{"formula": "In6Y2La", "sg": "P6/mmm", "case": "(10-10) slab, 14.7 Å thick", "xc": "HSE", "remark": "doubtful: it includes the strain energy of another functional's geometry", "surface energy [J/m2]": 0.72}
{"formula": "Co3FeSi2", "sg": "C2/m", "xc": "GGA-PBEsol", "density of states within about 0.4 eV of the Fermi level [states/eV per atom]": 0.904, "spin polarisation near the Fermi level [%]": -37.77, "largest spin moment on one atom [μB]": 2.441, "energy of mixing from Fe2Si and Co2Si in the P-3m1 structure [meV/atom]": 0.661}
{"formula": "gamma2-Al8Cr5", "case": "Mo substituting for Cr (next to 3 Al and 9 Cr), substitution level 1/10", "xc": "GGA-PBEsol", "density of states within about 0.4 eV of the Fermi level [states/eV per atom]": 0.805, "spin polarisation near the Fermi level [%]": -4.60, "net spin moment of the cell [μB]": 9.745, "largest spin moment on one atom [μB]": 1.544}
{"formula": "Ru7Mo3W3", "sg": "R3m", "case": "neutral missing Mo atom (next to 2 Mo and 6 Ru), supercell size: 52 atoms", "xc": "r²SCAN", "density of states within about 0.4 eV of the Fermi level [states/eV per atom]": 0.967}
{"formula": "InAuMg", "sg": "F-43m", "case": "(110) slab, 6.8 Å thick", "xc": "DFT-LDA", "density of states within about 0.2 eV of the Fermi level [states/eV per atom]": 0.532}
{"formula": "Sn4GeSi7", "sg": "P1", "case": "Bi substituting for Sn (site 2 of 4), substitution level 1/12", "xc": "r²SCAN", "lattice constant a [Å]": 4.103, "lattice constant b [Å]": 8.332, "lattice constant c [Å]": 9.245, "mean distance from the doped site to its 4 nearest neighbours [Å]": 2.822, "change in volume per atom [%]": 0.735}
{"formula": "CoZrMg", "sg": "Cmcm", "case": "(110) slab, 12.4 Å thick", "xc": "vdW-DF-cx", "calculated band gap [eV]": 0.00}
{"formula": "SnGaCu2La", "sg": "P4/nmm", "case": "(100) slab, 6.6 Å thick", "xc": "r2SCAN+SOC", "remark": "doubtful: the cells may differ in a second way, such as a distortion that only some of them made, so their differences needn't come from the stated change", "work function [eV]": 3.84}
{"formula": "Al2In5As4Sb3", "sg": "Cm", "case": "neutral missing Al atom (next to 3 As and 1 Sb), 28-atom cell, chemical potentials of the pure elements", "xc": "MACE-MPA-0 (machine-learned potential)", "defect formation energy [eV]": 2.05}
{"formula": "Sn2Si3", "sg": "I-4m2", "case": "neutral Sn antisite on the Si site (site 1 of 3), supercell size: 30 atoms", "xc": "r²SCAN", "mean outward shift of the defect site's first shell of neighbours [Å]": 0.167, "largest shift of a host atom [Å]": 0.178}
{"formula": "β-platinum dioxide", "sg": "Pnnm", "case": "(110) slab, 6.4 Å thick", "experimental value": "PtO2 (P-3m1): band gap = 1.8 eV (nanostructure, quoted from Jin et al.)", "xc": "HSE", "calculated band gap [eV]": 0.75}
{"formula": "Ag8Au", "sg": "I4/mmm", "case": "(110) slab, 12.2 Å thick", "xc": "r2SCAN+SOC", "remark": "doubtful: it includes the strain energy of another functional's geometry", "surface energy [J/m2]": 1.05}
{"formula": "Sc4RhInGa2", "sg": "R-3m", "case": "(11-20) surface, 4.7 Å film", "xc": "r2SCAN+rVV10+SOC", "density of states within about 0.2 eV of the Fermi level [states/eV per atom]": 0.896}
{"formula": "SnGe2", "sg": "Cm", "xc": "rMS-RPBEl", "density of states within about 0.4 eV of the Fermi level [states/eV per atom]": 0.105}
{"formula": "Sn3HfS7Te", "sg": "P3m1", "case": "Sc substituting for Hf, substitution level 1/4", "xc": "r2SCAN+D3(BJ)", "density of states within about 0.4 eV of the Fermi level [states/eV per atom]": 0.174}
{"formula": "In4P3As", "sg": "Pm", "case": "Zn substituting for In (site 1 of 8), substitution level 1/16", "xc": "HSE", "calculated widest gap near the Fermi level [eV]": 1.008, "calculated gap between filled and empty levels [eV]": 0.000}